* Hf7Nb2 in P-6m2: PET-MAD-S 1.6 (machine-learned potential) volume 21.1 Å³ per atom
* tetragonal HfNb4N5 in I4/mmm, +1.5% uniaxial strain along [001]: MACE-MPA-0 (machine-learned potential) volume 11.3 Å³ per atom
* TiSi3O8 in C2, at 9 GPa: SevenNet-l3i5 (machine-learned potential) volume 11.7 Å³ per atom
* hexagonal ordered W0.5Mo0.5S2 in P-6m2, +3% biaxial strain in the (0001) plane: PBE+D3(BJ) volume 18.2 Å³ per atom
* monoclinic CoNiCuSn in P21/m: DFT-PBE volume 13.5 Å³ per atom
* LaMn4Al8 in I4/mmm, -0.75% biaxial strain in the (001) plane: MACE-MPA-0 (machine-learned potential) volume 15.5 Å³ per atom
* Ho2O2S in P-3m1: PET-OMat-S (machine-learned potential) volume 16.3 Å³ per atom
* delta-tungsten mononitride in P-6m2: DFT-PBE volume 10.3 Å³ per atom; vs experiment: volume 10.23 Å³/atom (diffraction)